Calculated properties

* NaInBr4 [P212121]: r²SCAN+rVV10 and r²SCAN electron Fröhlich coupling constant 3.27, conduction-band polaron binding energy 56 meV, m*_pol (electron) 0.89 m_e, mean energy of the longitudinal polar phonons 16 meV
* CsCrV2O7 [P2/c]: r²SCAN+U dNN(V–O) 1.61 Å, dNN(Cr–O) 1.94 Å, dNN(Cs–O) 3.04 Å
* PbTm2S4 [Pnma]: DFT (r2SCAN) Pb-projected mean phonon frequency 47 cm-1, Tm-projected mean phonon frequency 104 cm-1, S-projected mean phonon frequency 223 cm-1
* Ag2InGaS4 [I-4]: r²SCAN+SOC (remark: The undoped crystal's own electrons and holes change the coefficient by 10 μV/K or more up to 10¹⁸ per cm³ at 900 K, and the second set's often at heavier doping and lower temperature too. Those values hang on the gap, and on giving electrons and holes the same relaxation time. r2SCAN usually makes a gap too narrow. HSE06 gives these bands a gap of 1.83 eV) thermopower of the undoped material at 600 K assuming DOS-proportional scattering -955 uV/K, thermopower of the undoped material at 900 K assuming DOS-proportional scattering -619 uV/K
* Tl3AsSe3 [R3m]: r²SCAN+rVV10 and r²SCAN C11 34.0 GPa, C12 18.5 GPa, C13 21.1 GPa, C33 35.1 GPa, C44 8.3 GPa, C14 1.6 GPa; vs measured: C11 = 33.9 GPa (acoustic velocity), C33 = 37.2 GPa (acoustic velocity), C44 = 8.15 GPa (acoustic velocity)
* MgInCr4Se8 [F-43m], evaluated at temperature T = 600 K: DFT (r2SCAN) frequency at 50% cumulative lattice thermal conductivity for 100 nm grains 49 cm-1, frequency at 90% cumulative lattice thermal conductivity for 100 nm grains 110 cm-1
* Ba2RhTeO6 [R-3m], holes: r²SCAN+SOC (remark: The undoped crystal's own electrons and holes change the coefficient by 10 μV/K or more up to 10¹⁸ per cm³ at 900 K, and the second set's often at heavier doping and lower temperature too. Those values hang on the gap, and on giving electrons and holes the same relaxation time. r2SCAN usually makes a gap too narrow. HSE06 gives these bands a gap of 1.47 eV) S at carrier concentration 1e+18 cm⁻³ and T = 300 K 407 uV/K, S at carrier concentration 1e+19 cm⁻³ and T = 300 K 218 uV/K, S at carrier concentration 1e+20 cm⁻³ and T = 300 K 75 uV/K
* Rb3PdH5 [P4/mbm]: DFT (r2SCAN) Rb-projected mean phonon frequency 65 cm-1, Pd-projected mean phonon frequency 103 cm-1, H-projected mean phonon frequency 894 cm-1
* SbP5 [Cm], evaluated at temperature T = 600 K: r²SCAN+rVV10 a-axis lattice thermal conductivity of a single 100 nm grain 0.98 W m⁻¹ K⁻¹, intragrain lattice thermal conductivity along b for a grain size of 100 nm 6.4 W m⁻¹ K⁻¹, κL ∥ c (within one 100 nm grain) 0.46 W m⁻¹ K⁻¹
* HgSO4 [Pmn21], electrons: HSE06+SOC (S²σ/τ)_max at T = 300 K 2.6 ×10¹⁰ W/(m K² s), (S²σ/τ)_max at T = 600 K 7.3 ×10¹⁰ W/(m K² s), (S²σ/τ)_max at T = 900 K 13 ×10¹⁰ W/(m K² s)
* Nd2Ti2O5S2 [I4/mmm]: DFT (r2SCAN) (remark: without LO-TO splitting) maximum zone-center phonon frequency (no LO-TO splitting) 887 cm-1
* ZnAu2(CN)8·8H2O [P-1], conduction electrons: r²SCAN+SOC S at carrier concentration 1e+18 cm⁻³ and T = 600 K -698 uV/K, S at carrier concentration 1e+19 cm⁻³ and T = 600 K -500 uV/K, S at carrier concentration 1e+20 cm⁻³ and T = 600 K -301 uV/K, S at carrier concentration 1e+21 cm⁻³ and T = 600 K -99 uV/K
* Sr4RuO6 [R-3c], at 300 K: DFT (r2SCAN) frequency at 50% cumulative lattice thermal conductivity for 100 nm grains 79 cm-1, frequency at 90% cumulative lattice thermal conductivity for 100 nm grains 236 cm-1
* Ba2SrMoO6 [C2/m]: DFT (r2SCAN) electron Fröhlich coupling constant 3.07, conduction-band polaron binding energy 191 meV, m*_pol (electron) 2.0 m_e, hole Fröhlich parameter αh 5.33, stabilisation energy of the hole polaron 343 meV, mean energy of the longitudinal polar phonons 60 meV
* MgZnNiF6 [P-31c]: r²SCAN+U single-axis rms displacement u_rms (Mg, 298 K) 0.081 Å, single-axis rms displacement u_rms (Zn, 298 K) 0.083 Å, single-axis rms displacement u_rms (Ni, 298 K) 0.071 Å, single-axis rms displacement u_rms (F, 298 K) 0.092 Å
* AgCd2AlSe4 [I-42m]: r²SCAN+rVV10 and r²SCAN frequency ω of the strongest infrared-active mode 353 cm-1, integrated intensity of the strongest infrared absorption band 645 km/mol, total infrared intensity 1621 km/mol, wavenumber of the highest-lying longitudinal polar phonon 372 cm-1
* CuNiFeF6 [P42nm]: r²SCAN+U (remark: may be too low, without LO-TO splitting) maximum phonon frequency 526 cm-1
* clinopyroxene NaInGe2O6: DFT (r2SCAN) mean force-constant self-term for Na 43 N/m, mean force-constant self-term for In 285 N/m, mean force-constant self-term for Ge 583 N/m, mean force-constant self-term for O 263 N/m
* Ba2NiIrO6 [Fm-3m]: r²SCAN+U single-axis rms displacement u_rms (Ba, 298 K) 0.073 Å, single-axis rms displacement u_rms (Ni, 298 K) 0.068 Å, single-axis rms displacement u_rms (Ir, 298 K) 0.052 Å, single-axis rms displacement u_rms (O, 298 K) 0.084 Å
* fluorite-type LuH2 [Fm-3m]: DFT (r2SCAN) temperature coefficient of resistance (TCR) at 300 K 0.40 % per K, resistivity ρ at T = 77 K 2.3 uOhm cm, 8 nm wire resistivity at 300 K along the best of three axes 24 uOhm cm, current-weighted MFP at 300 K 10 nm, Drude lifetime τD at T = 300 K 13 fs, electron thermal conductivity ke at 300 K (WF law) 54 W m⁻¹ K⁻¹
* ordered Sn0.25Ge0.5Si0.25 [I-42d]: r²SCAN+SOC (remark: The undoped crystal's own electrons and holes change the coefficient by 10 μV/K or more up to 10¹⁸ per cm³ at 600 K and up to 10¹⁹ at 900 K, and the second set's often at heavier doping and lower temperature too. Those values, of which some even have their sign reversed, hang on the gap, and on giving electrons and holes the same relaxation time. r2SCAN usually makes a gap too narrow. HSE06 gives these bands a gap of 0.92 eV) intrinsic carrier density at 300 K 1.2e+14 cm⁻³, intrinsic carrier density at 600 K 1.3e+17 cm⁻³, intrinsic carrier density at 900 K 1.9e+18 cm⁻³
* YTa3N6 [P21/m], conduction electrons: r²SCAN+SOC (remark: The undoped crystal's own electrons and holes change the coefficient by 10 μV/K or more up to 10¹⁸ per cm³ at 900 K, and the second set's often at heavier doping and lower temperature too. Those values hang on the gap, and on giving electrons and holes the same relaxation time. r2SCAN usually makes a gap too narrow. HSE06 gives these bands a gap of 1.29 eV) (S²σ/τ)_max at T = 300 K 5.7 ×10¹⁰ W/(m K² s), (S²σ/τ)_max at T = 600 K 12 ×10¹⁰ W/(m K² s), (S²σ/τ)_max at T = 900 K 18 ×10¹⁰ W/(m K² s)
* Na3ScCl6 [P21/c]: DFT (r2SCAN) RMS atomic displacement (Cl, a axis, 298 K) 0.159 Å, rms displacement of Cl along the b axis at 298 K 0.150 Å, rms vibrational amplitude of chlorine in the c direction at 298 K 0.164 Å
* painite (CaAl9ZrO15(BO3)): DFT (r2SCAN) (remark: without LO-TO splitting) maximum zone-center phonon frequency (no LO-TO splitting) 1335 cm-1
* Nd3NiGaS7 [P63]: DFT (r2SCAN) (remark: without LO-TO splitting) maximum zone-center phonon frequency (no LO-TO splitting) 381 cm-1
* Sr3P4O13 [P-1]: DFT (r2SCAN) mean force-constant self-term for Sr 104 N/m, mean force-constant self-term for P 1031 N/m, mean force-constant self-term for O 363 N/m
* ZnTiF6 [R-3], evaluated at temperature T = 300 K: DFT (r2SCAN) cubic-to-harmonic force ratio in percent at classical thermal displacements 19, four-phonon scattering as a percentage of all scattering of heat-carrying phonons 16, percentage of κ_lat carried by phonon coherences 12
* Rb3Cd2Cl7 [I4/mmm]: r²SCAN and r²SCAN+rVV10 high-frequency dielectric constant ε∞ 2.82, ionic contribution to the dielectric constant 6.67, refractive index 1.68, birefringence 0.017, R (below Eg) 0.064, electronic part of the polarisability (αel) 31.8 Å³ per formula unit
* CaTaO2N [Pmc21]: DFT (r2SCAN) spontaneous polarisation 27.9 μC/cm2, upper bound on the polarization switching barrier 11.8 meV/atom, upper bound to the double-well depth of the polar distortion 11.8 meV/atom, upper limit of the intrinsic coercive field 8.5 MV/cm, energy difference ΔE (non-polar reference minus polar structure) 11.8 meV/atom
* CaSbO3 [R3]: DFT (r2SCAN) (remark: has imaginary modes; without LO-TO splitting) maximum zone-center phonon frequency (no LO-TO splitting) 696 cm-1
* Sr2Sb2O7 [Imma], holes: HSE06+SOC S at carrier concentration 1e+18 cm⁻³ and T = 300 K 654 uV/K, S at carrier concentration 1e+19 cm⁻³ and T = 300 K 456 uV/K, S at carrier concentration 1e+20 cm⁻³ and T = 300 K 263 uV/K, S at carrier concentration 1e+21 cm⁻³ and T = 300 K 93 uV/K
* AgF3 [Pnma]: DFT (r2SCAN) gravimetric heat capacity at constant volume (298 K) 0.529 J/g·K